Simulation summary

When monoclinic Sr2ZnGeN (No. 11) is calculated with r²SCAN, the plasma energy ħω_p is 2.46 eV, the Fermi velocity v_F (rms) is 3.76 ×10⁵ m/s, the bulk resistivity × electron mean free path is 39.3 ×10⁻¹⁶ Ω m², the lowest plasma frequency ω_p is 0.79 eV, the maximum plasma energy ħω_p is 4.10 eV and the product of bulk resistivity and mean free path (ρ_0λ) along the optimal axis is 16.1 ×10⁻¹⁶ Ω m².

When LiAlF4 (P21/c) is calculated with r²SCAN, the mean Bader charge on lithium atoms is 0.92 e, the mean Bader charge on aluminum atoms is 2.64 e and the mean Bader charge on fluorine atoms is -0.89 e.

When cubic CaScAuSn (No. 216) is calculated with r²SCAN, the E_form is -0.70 eV per atom.

When tetragonal La2Ni3AuGa4 (No. 115) is calculated with r²SCAN, the reflectivity at 450 nm is 48 %, the reflectivity at 550 nm is 56 %, the reflectivity at 633 nm is 59 % and the reflectivity at 650 nm is 60 %.

We ran r²SCAN on Ba2MgF6 (P21/c) and found that its E_g (r2SCAN, no SOC) is 7.81 eV.

When triclinic PuHBr4 (No. 2) is calculated with r²SCAN+rVV10, the hole mass m_h at 7° off the b-axis is 48 m_e.

When hexagonal Ba2Sr3Si7 (No. 189) is calculated with r²SCAN, the mean imaginary part of the interband dielectric function from 800 to 2500 nm is 14.

When orthorhombic Ba2YBi2 (No. 72) is calculated with r²SCAN+rVV10, the magnetization M is 0.00 μ_B/atom.

Experimentally, La2Zr2O7 (Fd-3m) has a bulk modulus of 168 GPa (powder, synchrotron XRD in a diamond anvil cell). When pyrochlore La2Zr2O7 is calculated with r²SCAN, the pressure coefficient of the band gap dE_g/dP is -2.8 meV/GPa, the theoretical band gap volume deformation potential is 0.48 eV, the theoretical direct-gap volume deformation potential a_V is 0.48 eV and the bulk modulus −V(∂P/∂V) is 170 GPa.

We ran r²SCAN+rVV10 on orthorhombic Re2O5(SO4)2 (No. 57) and found that its number of electrons in occupied 5d states per Re atom is 3.9, its occupied Re 5d band centre relative to the VBM is -4.97 eV, its number of electrons in occupied 3p states per S atom is 1.3, its occupied S 3p band centre relative to the VBM is -6.07 eV, its number of electrons in occupied 2p states per O atom is 4.7 and its occupied O 2p band centre relative to the VBM is -2.87 eV.

We ran r²SCAN on rhombohedral Na4Sc3CrSe8 (No. 166) and found that its scandium electric field gradient (V_zz) is 0.55 ×10²¹ V/m², its quadrupole asymmetry parameter for scandium is 0.15, its absolute value of the nuclear quadrupole coupling constant of scandium is 2.91 MHz, its highest zero-field quadrupole resonance frequency of the Sc nuclei is 0.621 MHz, its chromium electric field gradient (V_zz) is -0.48 ×10²¹ V/m² and its quadrupole asymmetry parameter for chromium is 0.02.

When Na2SrBr4 (Imma) is calculated with r²SCAN+rVV10 shifted to the HSE06 gap, the direct absorption edge (α = 1 μm⁻¹) is 5.57 eV, the theoretical onset–gap separation (E_onset − E_gap) is 0.09 eV, the direct absorption edge (α = 10 μm⁻¹) is 6.36 eV, the direct absorption coefficient at 589 nm is 0.00 per μm and the ideal solar conversion efficiency of a 0.5 micron thick PV cell without phonon-assisted absorption is 0.0 %.

When rhombohedral ordered BaTe0.5Se0.5 (No. 160) is calculated with r²SCAN+rVV10, the number of electrons in occupied 5p states per Ba atom is 6.0, the occupied Ba 5p band centre relative to the VBM is -12.50 eV, the number of electrons in occupied 5s states per Te atom is 1.9, the occupied Te 5s band centre relative to the VBM is -9.19 eV, the number of electrons in occupied 5p states per Te atom is 5.4 and the occupied Te 5p band centre relative to the VBM is -0.90 eV.

When tetragonal MnPtCu2 (No. 123) is calculated with r²SCAN, the minimum Mn–Cu interatomic distance is 2.66 Å and the minimum Pt–Cu interatomic distance is 2.66 Å.

We ran r²SCAN+rVV10 shifted to the HSE06 gap on monoclinic Li2H4TeO6 (No. 15) and found that its refractive index n (λ → ∞) is 1.71, its ε_∞ is 2.93, its refractive index at 589 nm is 1.73, its birefringence in the long-wavelength limit is 0.025, its refractive-index anisotropy at 589 nm is 0.024 and its Abbe coefficient is 55.

We ran r²SCAN on Hf6CuTe2 (P-62m) and found that its reflectivity at 450 nm is 49 %, its reflectivity at 550 nm is 50 %, its reflectivity at 633 nm is 50 % and its reflectivity at 650 nm is 52 %.